Simulation summary

formula; space group; case; functional; remark; result; measured
GdCoNi4; Cmmm; -; r2SCAN+rVV10; -; "D(E) averaged from about 0.2 eV below to about 0.2 eV above EF 0.700 states/eV per atom; near-EF spin polarization -52.89 %; maximum site-projected spin moment 6.713 μ_B"; -
ReMoW2S8; P-6m2; +3% shear strain between [1-100] and [0001]; GFN1-xTB (tight binding); doubtful: it relaxed to a cell whose proportions differ from the given one's by over 8%; "D(E) averaged from about 0.4 eV below to about 0.4 eV above EF 0.207 states/eV per atom; strain energy Es 0.401 meV/atom; shear stress τ 0.237 GPa"; -
cubic perovskite cesium lead bromide; -; -; GW (G0W0 from LDA); -; computed minimum direct band gap 2.631 eV; -
Mg3Zn2O5; R-3m; +3.38% shear strain between [1-100] and [11-20]; AM05; -; computed energy gap 2.35 eV; -
PtIr6; R-3m; -; PBE; -; V/N 14.6 Å^3/atom; -
Cu12Sn3Sb; Pmm2; -0.75% biaxial strain in the (001) plane; PBE; -; "D(E) averaged from about 0.4 eV below to about 0.4 eV above EF 0.254 states/eV per atom; average in-plane stress (tensile positive) -1.216 GPa"; -
SnFe4Ge7; Amm2; -1% biaxial strain in the (100) plane; PBEsol; -; "d_max from Sn to its first coordination shell 3.127 Å; strain component in the direction normal to (100) 0.593 %"; -
SnInCuO4; Pmc2_1; -; LDA+U; -; D(E) averaged from about 0.4 eV below to about 0.4 eV above EF 0.143 states/eV per atom; -
HfCl4; P2/c; +6.75% shear strain between [010] and [001]; HSE06@PBE; -; computed energy gap 5.34 eV; -
chromium niobate (CrNbO4); I4_1md; -; r2SCAN; -; magnetization M 0.50 μB/atom; -
HfZr2Pb3O9; Amm2; -; LAK; -; hole eff. mass (directional harmonic avg.) 0.645 m₀; -
orthorhombic ZnGeN2; Pna21; +3% biaxial strain in the (001) plane; revPBE; -; electron effective mass 0.16 m₀; -
smithsonite (zinc carbonate); -; +1.5% biaxial strain in the (0001) plane; PBEsol; -; V/N 9.5 Å^3/atom; unstrained ZnCO3 (R-3c): volume = 9.39 Å³/atom (diffraction)
GaIn3Sb2P2; Cmm2; -; PBE; -; V/N 30.0 Å^3/atom; -
TaSiC2; P3m1; +3% biaxial strain in the (0001) plane; MACE-MPA-0 (machine-learned potential); -; "strain energy Es 12.47 meV/atom; average in-plane stress (tensile positive) 5.176 GPa"; -
CsCl-type cesium bromide; -; -; PBEsol; -; V/N 38.1 Å^3/atom; -
Hf3N2; R3m; -1.6% biaxial strain in the (10-10) plane; PBEsol; -; V/N 13.4 Å^3/atom; -
Hg2CdSe3; Imm2; -; RPBE; doubtful; "Hill shear modulus 14.53 GPa; Young's modulus (Voigt–Reuss–Hill average) 39.49 GPa; isotropic Poisson ratio (VRH) 0.359; polycrystalline longitudinal elastic wave velocity vl 3.136 km s⁻¹; speed of sound (shear waves, polycrystal) 1.472 km s⁻¹; Debye temperature ΘD from the average sound velocity 157.1 K"; -
Cs2VF5; Cmcm; -; r2SCAN; -; maximum site-projected spin moment 1.840 μ_B; -
Ga2TeSe; P6_3mc; -1.5% biaxial strain in the (0001) plane; PBE+D3(BJ); -; "strain energy Es 3.949 meV/atom; average in-plane stress (tensile positive) -1.499 GPa"; -
SiO2; P6222; -2.4% biaxial strain in the (0001) plane; HSE06@PBE; -; computed energy gap 7.46 eV; unstrained SiO2 (phase not stated): band gap = 8.8 eV (approximate value)
Zn3Ag3Ge2; Pmm2; +1.6% biaxial strain in the (001) plane; r2SCAN; doubtful; strain energy Es 2.019 meV/atom; -
TiWZrC2; R3m; -; PBEsol; -; formation energy from the elements -0.61 eV/atom; -
InAlN2; P3m1; -; r2SCAN; without LO-TO splitting; top zone-centre optical mode 724 1/cm; -